First-principles data

Compound & Symmetry & Functional & Result & experiment \\
\hline
Ba2SnO3 & P21/c & r2SCAN & crystallographic density D$_x$ 5.52 g cm⁻³; formation energy ΔE$_{cp}$ relative to the most competing phases 47 meV/atom; cohesive energy of the solid 5.05 eV atom⁻¹ & - \\
LiMnO2 & Pmmn & r2SCANh & ΔH$_f$ -2.21 eV atom⁻¹ & formation enthalpy -839.4 kJ/mol (powder, 300 K) \\